Computed values

DFT-PBEsol predicts that orthorhombic FeB4 (-3% equibiaxial strain in (010)) has a lattice parameter a of 4.334 Å, a unit-cell parameter b of 5.342 Å, a lattice parameter c of 2.902 Å, a density ρ of 4.897 g/cm^3, an average nearest-neighbour interatomic distance of 1.759 Å and a minimum first-shell distance around B of 1.705 Å. Experimentally, FeB4 (orthorhombic Pnnm) has a = 4.579, b = 5.298, c = 2.999 Å (single crystal X-ray diffraction, on the paper's own axes).
MACE-MPA-0 (machine-learned potential) predicts that pyrochlore Cd2Sb2O7 has a VRH shear modulus G of 80.14 GPa, a Young's modulus (Voigt–Reuss–Hill average) of 203.3 GPa, a C11 of 248.5 GPa, a C12 of 95.35 GPa, a C44 of 82.61 GPa and a Poisson's ratio from the Hill-averaged bulk and shear moduli of 0.269.
PET-OMAD-S+D3(BJ) (machine-learned potential) predicts that InGaSeTe (Cm) (-0.75% biaxial strain in the (100) plane) has a cell volume per atom of 27 Å³/atom.
DFT-HSE06 predicts that cubic HfV2O7 (Pa-3, no. 205) has a calculated min. direct gap of 4.093 eV.
MACE-MPA-0 (machine-learned potential) gives orthorhombic ordered NiIn0.5Al1.5 (Fmm2, no. 42) (remark: without LO-TO splitting) a highest optical phonon frequency at Γ of 298 cm^-1.
DFT-PBEsol gives In2Ga5P7 (R3m) (+4.5% uniaxial strain along [1-100], other dimensions held) a reciprocal of the direction-averaged inverse hole effective mass of 0.187 m_0, a ΔE vs. the undeformed cell of 17.85 meV/atom and a uniaxial stress (+ tensile, − compressive) of 5.822 GPa.
DFT-PBEsol predicts that tetragonal CrTi3ZrN5 (I4mm, no. 107) (-0.8% equibiaxial strain in (001)) has an out-of-plane strain ε⊥ for the (001) orientation of 0.350 %.
DFT-HSE06 gives a sheet of MoS2 (+3% uniaxial strain along a shortest lattice vector, other dimensions held) (remark: doubtful: it includes the strain energy of another functional's geometry) a ΔE vs. the undeformed cell of 8.133 meV/atom.
DFT-PBE gives TiSi2NbC4 (P3m1) (-2.4% biaxial strain in the (0001) plane, other dimensions held) a D(E) averaged from about 0.2 eV below to about 0.2 eV above EF of 0.310 states/eV per atom.
mBJ predicts that rhombohedral ordered Mg0.5Zn0.5S0.625Se0.375 (R3m, no. 160) has a calculated min. direct gap of 3.347 eV.
DFT-PBE predicts that orthorhombic ordered Mg0.5Zn0.5SiO3 (Pmc21, no. 26) has a reciprocal of the direction-averaged inverse hole effective mass of 5.865 m_0.
DFT-PBE predicts that orthorhombic NiAgSnSb (Pmn21, no. 31) has a cell volume per atom of 20 Å³/atom.